rhombohedral KAuC₂N₂ (space group R-3m, #166); MS2; harmonic mean of the directional hole effective masses 3.214 m₀
rhombohedral HgCN₂ (space group R-3m, #166); GLLB-SC; CBM effective mass 0.53 m₀
trigonal Sr₃Cu₂Zn₂As₄ (space group P-3m1, #164); HSE06 (remark: doubtful: it includes the strain energy of another functional's geometry); E_f -0.9 eV/atom
rhombohedral ordered Ge₁.₅Si₁.₅N₄ (space group R3, #146), (0001)-plane biaxial strain: +1.5%, cell clamped out of plane; PBEsol; E(ε) − E(0) 7.999 meV atom⁻¹; mean in-plane stress (negative in compression) 8.065 GPa
IrAuS4 (space group P2/m); ωB97X; theoretical VBM–CBM gap 5.5 eV
rhombohedral CoAgSn₆ (space group R-3, #148); LDA; N(E) within ~0.2 eV of EF 0.494 states/eV per atom
trigonal V₅Mo₄ (space group P-3m1, #164); r²SCAN; incompressibility 228 GPa
tetragonal Rb₂TlLuCl₆ (space group P4/mmm, #123); r²SCAN; mean atomic volume 36 A^3/atom
tetragonal RbAgC₂ (space group P4/mmm, #123); HSE06; E_f 0.3 eV/atom
Ni2Ir4GaAl (space group P4/mmm); LDA (remark: doubtful; without LO-TO splitting); highest-frequency Γ mode without LO–TO splitting 350 cm^-1
orthorhombic BiSbO₂Se (space group Cmmm, #65), -1.5% biaxial strain parallel to (001); MACE-MPA-0 (machine-learned potential); mean atomic volume 18 A^3/atom
tetragonal Hf₃VFe₄ (space group P4/mmm, #123); PBEsol+SOC; N(E) within ~0.2 eV of EF 0.705 states/eV per atom; largest local spin magnetic moment μ_spin 0.705 Bohr magnetons; largest single-atom μ_orb (magnitude) 0.016 Bohr magnetons
tetragonal Sc₄FeAl₃ (space group P4/mmm, #123), +1.6% biaxial strain parallel to (001); OFR2 (remark: doubtful); E(ε) − E(0) 3.132 meV atom⁻¹
rhombohedral Cu₃Tl₂SeS (space group R3m, #160); MACE-MPA-0 (machine-learned potential) (remark: without LO-TO splitting); highest-frequency Γ mode without LO–TO splitting 323 cm^-1
tetragonal Sc₃Ni₂Ag (space group P4/mmm, #123); HSE06; theoretical VBM–CBM gap 0.0 eV
φ-AgIn₂ (space group I4/mcm, #140), +1% [110] uniaxial strain; r²SCAN; mean atomic volume 22 A^3/atom; vs expt.: unstrained AgIn2 (I4/mcm): volume = 22.17 Å³/atom (diffraction)
tetragonal LiIn₂AsS₂ (space group I-4m2, #119); mBEEF; E_f -0.8 eV/atom
Nb3Al (space group P4/mmm); PBEsol+DMFT; maximum long-time d-shell magnetic moment in the paramagnetic phase 0.090 Bohr magnetons; largest unscreened (instantaneous) d-shell local moment 1.754 Bohr magnetons; quasiparticle mass enhancement 1.103
monoclinic Ag₂CdSiS₂Se₂ (space group C2, #5), -0.8% [010] uniaxial strain; r2SCAN+D3(BJ); theoretical lowest direct bandgap 1.208 eV
orthorhombic WIr₂Co (space group Ama2, #40); PBEsol; lowest zone-centre optic mode frequency (negative when imaginary) 99.88 cm^-1
triclinic Cu₂ZnCdGa₂S₆ (space group P1, #1), +1.2% biaxial strain parallel to (001); r²SCAN; mean atomic volume 20 A^3/atom
tetragonal MoWIr₄Ga₂ (space group P4/mmm, #123); HSE06 (remark: doubtful: it includes the strain energy of another functional's geometry); E_f -0.5 eV/atom
monoclinic K₂LiAgPbO₄ (space group Cm, #8); HSE06; theoretical VBM–CBM gap 1.5 eV
Ti3Ag3Au (space group Cmcm), Cmcm order with 56% unlike pairs; PBEsol; mean atomic volume 16 A^3/atom
monoclinic VTi₅C₆ (space group C2/m, #12); PET-MAD-S 1.6 (machine-learned potential); lowest zone-centre optic mode frequency (negative when imaginary) 190.6 cm^-1
TiRuIr2 (space group P4/mmm); r2SCAN+SOC; N(E) within ~0.2 eV of EF 0.978 states/eV per atom
cubic Rb₂LiNiF₆ (space group Fm-3m, #225), nonmagnetic calculation; AM05; N(E) within ~0.4 eV of EF 0.514 states/eV per atom
rhombohedral MgGa₂GeO₆ (space group R3, #146), using the MgGa₂SnO₆ cell parameters; HSE06; photon energy at which the absorption coefficient reaches 10 μm⁻¹ 5.103 eV; 589 nm reflectivity 9.739 %; n at 589 nm 1.907; extinction coefficient at 589 nm 0.000; n at 193 nm 2.163; extinction coefficient at 193 nm 0.319
trigonal InGeTe₃ (space group P-31m, #162), +1% biaxial strain parallel to (0001); HSE06; theoretical lowest direct bandgap 1.130 eV
cubic MgAu₂Ga (space group Fm-3m, #225), using the MgAu₂Al cell parameters; r²SCAN; theoretical VBM–CBM gap 0.0 eV
Cs2HgSe2 (space group C2/m), on the lattice of Cs2HgPo2; PBEsol (remark: doubtful: a control may not isolate what it is meant to, or may not be quite as described); theoretical lowest direct bandgap 1.814 eV; vs expt.: Cs2HgSe2 (Pbam): optical gap = 3.0 eV (at an unstated temperature, by diffuse reflectance, on a powder)
IrAg2CuAl4 (space group P3m1); LDA (remark: doubtful: it includes the strain energy of another functional's geometry); E_f -0.3 eV/atom